Simulation summary

r2SCAN run on orthorhombic Ti₂ZnGeS₆ (space group Imma) finished: volume = 19.6 Å³ per atom
r2SCAN+rVV10 run on CuSe (space group P-3m1) finished: volume = 19.7 Å³ per atom [observed: CuSe (P63/mmc): volume = 19.31 Å³/atom (diffraction)]
r2SCAN run on trigonal Fe₆Mg₇LiTe₁₄ (space group P-3) finished: volume = 24.5 Å³ per atom
r2SCAN+rVV10 run on NH4CrCl3 (space group Cc) finished: volume = 13.7 Å³ per atom